Benchmark for C31H19N3 (Cc)

### Volume
| source | value | notes |
|---|---|---|
| rVV10 | 9.947 Å³/atom | calculated |
| expt. | 10.31 Å³/atom | 102 K, diffraction |